compound, symmetry, experiment, theory, result
monoclinic W18O49, "P2/m, no. 10", formation enthalpy -13800 kJ/mol (monoclinic), PBE0, formation energy -2.09 eV per atom
Lu, P63/mmc, -, r2SCANh, spin moment of Lu 0.37 μB
tetragonal Ru2CeSi2, "I4/mmm, no. 139", volume 17.15 Å³/atom (diffraction), BLYP, volume 18.2 Å³ per atom
Cr2CdSe4 spinel, -, band gap 1.32 eV (spinel), HSE06 hybrid DFT, calculated least direct gap 1.63 eV
malayaite (SnCaSiO5), -, -, revPBE+D3, formation energy -2.51 eV per atom
monoclinic BiRbGeS4, "P21/c, no. 14", "volume 27.41 Å³/atom (153 K, diffraction)", DFT (PBEsol), volume 26.9 Å³ per atom
orthorhombic Dy2Ba3P4S16, "Pbcn, no. 60", "volume 24.72 Å³/atom (293 K, diffraction)", revPBE+D3, volume 23.8 Å³ per atom
chalcopyrite CdSnP2, I-42d, "formation enthalpy -89.8 kJ/mol, or -0.233 eV/atom", r2SCAN+D3, formation energy -0.17 eV per atom
periclase (MgO), -, "volume 9.34 Å³/atom (296 K, diffraction)", revPBE, volume 9.9 Å³ per atom
beta-FeB, Pnma, "Young's modulus 343 GPa (298 K), Poisson's ratio 0.15", r2SCAN+D3, isotropic shear modulus 170 GPa; isotropic Young's modulus 413 GPa; isotropic Poisson's ratio 0.217; elastic constant C11 365 GPa; elastic constant C12 180 GPa; elastic constant C13 127 GPa
rhombohedral KAl3S2O14H6, "R-3m, no. 166", -, r2SCAN0, calculated least direct gap 9.63 eV
cubic Laves phase Al2Gd, -, saturation moment per atom 2.277 μB (pendulum magnetometer), revPBE+D3, magnetic moment 2.47 μB per atom